DFT results

Sn₄S₅Se₃ in Cm, [010] axis strained uniaxially by -3.6% / PET-OMat-S (machine-learned potential) / V/N 25 Å^3/atom
Sr₆N₂PSb in P4/mmm / DFT (PBEsol) / density ρ 4.478 g/cm^3 / average nearest-neighbor distance 2.739 Å / cell parameter a 5.079 Å / c lattice constant 10.15 Å / average of the 2 shortest interatomic distances from the Sr site 2.539 Å
In4AlAs3Sb2 in Cm / PET-OMat-S (machine-learned potential) / G_H 24.21 GPa / Hill Young's modulus E_H 61.66 GPa
AlCu in R-3m / DFT-LDA / mean density of states in a window of roughly ±0.2 eV centred on E_F 0.331 states/eV per atom
InGa3O6 in R3, -1.2% uniaxial strain along [0001] / DFT (PBE) (remark: without LO-TO splitting) / highest Γ-point phonon frequency 632 1/cm
SnTiSe₄, two-dimensional (2D) nanosheet / DFT (PBE) / vacuum work function 5.9 eV
InNiIrMn in F-43m / revPBE / magnetization M 1.1 μ_B/atom
rock-salt HfN in Fm-3m / PW91 / mean density of states in a window of roughly ±0.2 eV centred on E_F 0.309 states/eV per atom / avg. Fermi velocity v_F 10.82 10⁵ m/s / G_H 157.4 GPa / Hill Young's modulus E_H 396.2 GPa / c11 582.9 GPa / c12 119.3 GPa; vs experiment: shear modulus = 141 GPa (isotropic average), Young's modulus = 420 GPa (ceramic, 298 K, stoichiometric, porosity unknown), C11 = 679 GPa (rock salt), C12 = 119 GPa (rock salt)
HfNb2O6 in C222 / DFT (PBE) / formation energy -2.6 eV atom⁻¹
ε-iron monosilicide in P2₁3, [111] axis strained uniaxially by -1.6% / HSE03 (remark: doubtful: the step to a band edge, which was taken from another method's bands, may not hold here) / computed minimum direct band gap 1.285 eV; vs experiment: unstrained FeSi (P213): smallest direct gap = 0.08 eV (single crystal, 4.2 K, infrared reflectivity and THz spectroscopy)
In₄PAsSb₂ in R3m, (0001) plane strained biaxially by -0.5% / DFT (PBE) / lattice strain Δd/d_0 of the (0001) planes 0.283 %
MoWS₄, two-dimensional (2D) nanosheet / HSE03 / electron affinity 3.9 eV